Calculated properties

iron silicide (Fe2Si) (P63/mmc), at 3 GPa / PBEsol / volume 11 A^3/atom
manganese chloride (MnCl2), sheet, on the lattice of MgCl2 / PBE / mean NN distance 2.541 Å / thickness between the outermost atoms 2.815 Å / average of the 6 shortest interatomic distances from the Mn site 2.541 Å
CNNb2 (Pmm2), +1% biaxial strain in the (100) plane / PBE / lattice constant a 2.860 Å / unit-cell parameter b 3.045 Å / cell length c 5.255 Å / crystallographic density D_x 7.688 g cm⁻³ / mean NN distance 2.254 Å / shortest N–X distance (X in the first shell) 2.262 Å
scandium tantalum oxide (ScTaO4) (C2/c) / HSE06+D3(BJ) / calculated smallest direct gap 5.526 eV
GaB2Sb3 (P3m1) / RPBE / average DOS within approximately ±0.2 eV of the Fermi level 0.057 states/eV per atom
BaO6SnSrZr (F-43m), -2% biaxial strain in the (001) plane / PET-MAD-S 1.6 (machine-learned potential) / strain energy per atom 13.50 meV atom⁻¹ / mean in-plane stress (negative in compression) -7.936 GPa
Ta2NbAl9 (Fmmm) / PBE / formation energy per atom -0.4 eV per atom
fluorite HfO2 / revPBE / calculated band gap 3.8 eV [expt.: HfO2 (phase not stated): band gap = 5.65 eV (indirect)]
intermetallic TiCoNi2Al2 (P3m1), +3% biaxial strain in the (0001) plane / MACE-MPA-0 (machine-learned potential) / strain energy per atom 21.84 meV atom⁻¹ / mean in-plane stress (negative in compression) 8.972 GPa
8H-SZn, at 2 GPa / PBEsol / calculated band gap 2.2 eV [expt.: SZn (8H, P63mc) at ambient pressure: band gap = 3.83 eV]
scandium iron silicide (Sc3Fe2Si3) (Cmcm) / PBE / net magnetic moment μ 0.0 μ_B/atom
potassium yttrium fluoride (KYF4) (R-3m), -3.6% uniaxial strain along [11-20], other dimensions held / PBEsol / strain energy per atom 8.501 meV atom⁻¹ / tension-positive uniaxial stress -4.328 GPa
gallium aluminum nitride (GaAl3N4) (P3m1) / PBE / frequency of the lowest Γ-point optical mode (negative values denote imaginary frequencies) 131.1 cm-1 / mean clamped-ion dielectric constant 4.840
intermetallic Ti2GaAl (Pmm2), +1.5% uniaxial strain along [100] / LDA / longest Ti bond length in the first coordination shell 2.805 Å / mean transverse strain ε_trans -0.415 %
strontium zirconium tin oxide (Sr3ZrSn2O9) (Pmm2) / r2SCAN (remark: doubtful) / formation energy per atom -2.8 eV per atom
AsAu3ClCs (P3m1) / PBE / formation energy per atom -0.4 eV per atom
1T-HfSe2 (P-3m1) / optB88-vdW / calculated band gap 0.6 eV [expt.: band gap = 1.13 eV (1T octahedral layered)]
AsCdMg2P (P3m1), +1.2% biaxial strain in the (0001) plane / PBE / strain energy per atom 2.185 meV atom⁻¹ / mean in-plane stress (negative in compression) 1.449 GPa
iridium cobalt palladium silicide (Ir2CoPdSi8) (R-3m) / PBE / formation energy per atom -0.4 eV per atom
strontium cadmium fluoride (SrCdF4) (R-3m), at 8 GPa / PBEsol / static dielectric constant 7
Bi2GeTe4 (I-4m2) / rev-vdW-DF2 / formation energy per atom -0.1 eV per atom [expt.: Bi2GeTe4 (R-3m): formation enthalpy = -149.8 kJ/mol (298 K, EMF)]
tungsten niobium oxide (WNbO4) (P-421m) / CHGNet 0.3.0 (machine-learned potential) (remark: doubtful: it relaxed to a cell whose proportions differ from the given one's by over 8%) / elastic stiffness c44 38.40 GPa / ν_VRH 0.387
gold germanide (Au2Ge) (P63/mmc) / PET-OMat-S (machine-learned potential) / volume 18 A^3/atom
silver gold antimonide (Ag3Au3Sb2) (R3m), at 8 GPa / PBEsol / lattice constant a 4.658 Å / cell length c 22.80 Å / crystallographic density D_x 13.46 g cm⁻³ / mean NN distance 2.835 Å / shortest Ag–X distance (X in the first shell) 2.813 Å / longest Ag bond length in the first coordination shell 3.296 Å
cadmium zinc sulfide (CdZnS2) (P3m1), -2% biaxial strain in the (11-20) plane / Stillinger-Weber (force field) / volume 22 A^3/atom
strontium titanium tin oxide (Sr2TiSnO6) (I4/m), -1.2% biaxial strain in the (001) plane / PBE / ε_⊥ (normal to the (001) plane) 0.901 %
CdFeSeTe (R3m) / PET-OMat-S (machine-learned potential) (remark: not the ground state) / compression modulus 41 GPa
AlB2GaP4 (Pmm2) / PBEsol / volume 16 A^3/atom
intermetallic PtNi4 (R-3m), +2% biaxial strain in the (0001) plane, other dimensions held / PBE / net magnetic moment μ 0.6 μ_B/atom
chalcopyrite MgN2Si, +0.8% uniaxial strain along [001] / HSE06 (remark: doubtful: it includes the strain energy of another functional's geometry) / strain energy per atom 0.757 meV atom⁻¹
potassium tantalum niobium oxide (K3Ta2NbO9) (P4/mmm), +2.25% shear strain between [100] and [001] / PBE / average electron effective mass 0.39 m₀
hafnium tantalum niobium nitride (HfTa2Nb2N5) (I4mm) / SevenNet-0 (machine-learned potential) / elastic stiffness c44 70.46 GPa